Q: What does PBE give for IrCo3GeSi3 in R3 (at p = 2.5 GPa)?
A: The cell volume per atom is 11.9 A^3/atom.

Q: What does PBE give for rutile WO2 in P42/mnm?
A: The cell volume per atom is 11.2 A^3/atom.
Experimentally, WO2 (P21/c) has a volume of 11.09 Å³/atom (diffraction).

Task: estimate the PET-OMat-S (machine-learned potential) result for Fe3Co3Ni2 in Pmmm (at 2 GPa).
Answer: cell volume per atom 11.0 A^3/atom

Task: estimate the r²SCAN result for TiSn3S4Se4 in Cm (+1.5% [100] uniaxial strain).
Answer: cell volume per atom 24.9 A^3/atom

Q: What does PBEsol give for gamma-TiCu in P4/nmm (-0.75% biaxial strain in the (110) plane)?
A: The cell volume per atom is 13.7 A^3/atom.
Measurements on unstrained TiCu (P4/nmm) find a volume of 14.22 Å³/atom (diffraction).

Task: estimate the PBEsol+D3(BJ) result for As3Sb in Pm (-0.8% [001] uniaxial strain).
Answer: cell volume per atom 22.4 A^3/atom

Task: estimate the r2SCAN+rVV10 result for 1T-TaSe2 in P-3m1 (-1.5% biaxial strain in the (0001) plane).
Answer: cell volume per atom 21.8 A^3/atom
When unstrained TaSe2 (P63/mmc) is measured, the volume is 21.58 Å³/atom (diffraction).

Q: What does PBEsol give for ordered MnS0.5Se0.5 in R-3m?
A: The cell volume per atom is 17.1 A^3/atom.

Task: estimate the SevenNet-0 (machine-learned potential) result for MoSnS4 in Cmmm (at p = 2 GPa).
Answer: cell volume per atom 21.5 A^3/atom

Q: What does LDA give for CdGa2As2 in Cmmm?
A: The cell volume per atom is 19.5 A^3/atom.

Q: What does r²SCAN give for hexagonal close-packed titanium?
A: The cell volume per atom is 17.3 A^3/atom.
Experimentally, it has a volume of 17.66 Å³/atom (diffraction).

Q: What does PBE+U give for Sr4V2O9 in P63/m?
A: The cell volume per atom is 15.0 A^3/atom.

Q: What does PBEsol give for Ga2Al2PSb3 in Pm (ε_biax = +0.75% in the (001) plane)?
A: The cell volume per atom is 26.9 A^3/atom.

Task: estimate the PBE result for YLuRu6C4 in P6/mmm (ε_biax = +2.25% in the (0001) plane).
Answer: cell volume per atom 12.9 A^3/atom

Task: estimate the MACE-MPA-0 (machine-learned potential) result for In2B5AlN8 in P3m1 (ε_biax = +2% in the (0001) plane).
Answer: cell volume per atom 8.8 A^3/atom

Task: estimate the PET-OMAD-S (machine-learned potential) result for YScAlN3 in C2/m (at p = 3 GPa).
Answer: cell volume per atom 11.2 A^3/atom

Task: estimate the PBEsol result for Fe2CoPt2Ni3 in Pmm2.
Answer: cell volume per atom 11.9 A^3/atom

Task: estimate the PBE+rVV10L result for Sr5Cd4Al in P4/mmm.
Answer: cell volume per atom 32.3 A^3/atom

Task: estimate the PBE+D3(BJ) result for HfSnS4 in P-3m1 (+1.2% biaxial strain in the (0001) plane).
Answer: cell volume per atom 22.5 A^3/atom

Task: estimate the PET-OMat-S (machine-learned potential) result for LiFeNb2O6 in Pmm2 (at p = 8 GPa).
Answer: cell volume per atom 11.4 A^3/atom

Task: estimate the PET-OMat-S (machine-learned potential) result for Pb6S5Se in C2/m (at p = 2 GPa).
Answer: cell volume per atom 26.6 A^3/atom

Q: What does PBE give for antifluorite lithium sulfide?
A: The cell volume per atom is 15.5 A^3/atom.
When it is measured, the volume is 15.62 Å³/atom (diffraction).

Q: What does PET-OMat-S (machine-learned potential) give for AgCuBr2 in R-3m?
A: The cell volume per atom is 22.0 A^3/atom.

Task: estimate the PBE result for thallium hexachlorostannate in Fm-3m (ε_biax = +0.8% in the (110) plane).
Answer: cell volume per atom 30.4 A^3/atom
As measured, unstrained Tl2SnCl6 (Fm-3m) has a volume of 27.53 Å³/atom (diffraction).